crystal & symmetry & case & theory & remark & result & experiment \\
\hline
orthorhombic Mn4Fe5Si3 & Imm2 & - & hybrid DFT (HSE06) & - & magnetic moment 2.32 μB/atom & - \\
hexagonal MnTe & P6_3/mmc & - & revTPSS & - & density of electronic states g(E) within roughly 0.2 eV on either side of the Fermi level 0.101 states/eV per atom; largest on-site spin moment 4.003 μ_B & ordered moment 4.62 μB (for Mn, at 2 K, by neutron diffraction, on a single crystal) \\
Ba2CuBr6 & I4/mmm & - & DFT (r2SCAN) & - & atomic volume 30.0 Å³ per atom & - \\
MnCo2Pb & Fm-3m & - & MS-B86bl & - & atomic volume 14.0 Å³ per atom & - \\
Sr2HfNiO6 & P4/mmm & P4/mmm order with 67% unlike pairs & MGGAC & - & density of electronic states g(E) within roughly 0.4 eV on either side of the Fermi level 0.385 states/eV per atom & - \\
orthorhombic FePd2 & Pnma & - & DFT (LDA) & - & magnetic moment 1.25 μB/atom & - \\
Pb3MgSe4 & R-3m & +1.5% uniaxial strain along [1-100] & DFT (r2SCAN) & - & atomic volume 27.4 Å³ per atom & - \\
Sn2TiSe5S & Cm & - & r2SCAN+D3(BJ) & - & atomic volume 24.6 Å³ per atom & - \\
Rb3CrO8 & I-42m & - & vdW-DF2 & - & magnetic moment 0.08 μB/atom & - \\
monoclinic TlZn2I5 & C2 & - & hybrid DFT (HSE06) & - & formation energy -0.80 eV atom⁻¹ & - \\
trigonal Sn4Ge2STe5 & P3m1 & - & hybrid DFT (HSE06) & doubtful: it includes the strain energy of another functional's geometry & formation energy -0.19 eV atom⁻¹ & - \\
MnNiF6 & R-3 & - & hybrid DFT (HSE06) & - & atomic volume 12.2 Å³ per atom & - \\
tetragonal K5AgO2Se & P4/mmm & - & DFT (LDA) & doubtful & hole effective mass (harmonic mean over directions) 2.081 m₀ & - \\
tetragonal SrIr2Si2 & I4/mmm & +3% strain applied along the [100] axis & WC & - & density of electronic states g(E) within roughly 0.2 eV on either side of the Fermi level 0.277 states/eV per atom; E_strained − E_unstrained 10.79 meV atom⁻¹; axial stress under uniaxial loading (tensile positive) 6.642 GPa & - \\
orthorhombic Y2NiPdGe & Imm2 & - & DFT (r2SCAN) & - & atomic volume 19.3 Å³ per atom & - \\
BaAg2SnSe3Te & P1 & - & MS2 & doubtful: it includes the strain energy of another functional's geometry & formation energy -0.69 eV atom⁻¹ & - \\